## SnMoSe4 (space group P2/m)
r2SCAN+rVV10 results
lattice constant a: 5.850 Å
lattice constant b: 3.594 Å
lattice constant c: 6.788 Å
density: 6.177 g/cm³
mean distance to the nearest neighbour: 2.572 Å
β of the conventional cell: 92.09 °

## Ca1 Cr1 O5 Ta1 (space group C2/c, monoclinic)
PBE+U results
lattice constant a: 6.764 Å
lattice constant b: 9.515 Å
lattice constant c: 7.483 Å
β of the conventional cell: 114.1 °

## As3 Ga1 In4 P2 (space group R3m, rhombohedral), biaxial ε$_∥$ = +0.5%, (11$\bar{2}$0) plane
DFT-PBEsol results
lattice constant a: 4.195 Å
lattice constant c: 51.63 Å
density: 5.187 g/cm³
mean distance to the nearest neighbour: 2.547 Å
shortest distance from P to its first shell of neighbours: 2.502 Å
longest distance from P to its first shell of neighbours: 2.563 Å

## F5 Rb2 V1 (space group Cmcm, orthorhombic)
PBE+U results
lattice constant a: 6.291 Å
lattice constant b: 14.65 Å
lattice constant c: 6.716 Å

## Ni5 Pt1 (space group Cmmm, orthorhombic), FM ordering
DFT-PBE results
lattice constant a: 3.620 Å
lattice constant b: 10.78 Å
lattice constant c: 3.616 Å
density: 11.50 g/cm³
mean distance to the nearest neighbour: 2.509 Å

## Al1 Lu1 O3 (space group P3m1, trigonal)
DFT-PBEsol results
lattice constant a: 3.240 Å
density: 7.277 g/cm³
mean distance to the nearest neighbour: 1.932 Å
measured: Al1 Lu1 O3 (Pnma): density 8.4 g/cm³ (298 K, Ce-activated)

## tetragonal perovskite PbTiO$_3$
DFT-PBEsol results
lattice constant a: 3.875 Å
lattice constant c: 4.190 Å
density: 7.997 g/cm³
mean distance to the nearest neighbour: 1.999 Å
measured: a = 3.904, c = 4.157 Å (295 K, experimental ambient value quoted from Joseph et al.), density 7.95 g/cm³ (tetragonal, single crystal, 293 K)

## Pb2ZrTaO6 (space group P4/mmm), -0.75% biaxial strain in the (001) plane
DFT-r2SCAN results
lattice constant a: 5.777 Å
lattice constant c: 4.128 Å
density: 9.431 g/cm³
mean distance to the nearest neighbour: 2.190 Å
shortest distance from O to its first shell of neighbours: 1.986 Å
longest distance from O to its first shell of neighbours: 2.100 Å